Computed values

1. InLiO [P4/mmm]: rev-vdW-DF2 near-Fermi-level density of states (DOS, window half-width ≈ 0.4 eV) 0.160 states/eV per atom
2. Na2LiNi3O6 [P-1]: DFT (PBE) near-Fermi-level density of states (DOS, window half-width ≈ 0.4 eV) 0.325 states/eV per atom, spin polarization around the Fermi energy 81.85 %, highest spin moment of any atom 0.779 μ_B
3. BaAlGe [P-6m2], neutral Al vacancy, 24-atom cell: DFT (PBE) near-Fermi-level density of states (DOS, window half-width ≈ 0.4 eV) 0.552 states/eV per atom
4. TaWMo5P7 [P3m1]: DFT (r2SCAN) near-Fermi-level density of states (DOS, window half-width ≈ 0.4 eV) 0.365 states/eV per atom
5. Ni3C [R-3c], gold-for-nickel substitution, site fraction 1/24: DFT (PBEsol) near-Fermi-level density of states (DOS, window half-width ≈ 0.4 eV) 0.569 states/eV per atom
6. V4Zn5 [I4/mmm], indium-for-zinc substitution (8-fold site), 6.67% In-doped: DFT (PBEsol) (remark: doubtful: the average over energy may be far from the value at the Fermi level itself, and can even change the other way) near-Fermi-level density of states (DOS, window half-width ≈ 0.4 eV) 0.621 states/eV per atom
7. Ge2SiC [Pmm2]: DFT (PBE) near-Fermi-level density of states (DOS, window half-width ≈ 0.4 eV) 0.238 states/eV per atom
8. hexagonal Mn3Sn: DFT (r2SCAN) near-Fermi-level density of states (DOS, window half-width ≈ 0.4 eV) 0.745 states/eV per atom, spin polarization around the Fermi energy -49.18 %, highest spin moment of any atom 3.757 μ_B; vs experiment: ordered moment = 3 μB (hexagonal, AB-stacked breathing kagome, for Mn, neutron diffraction)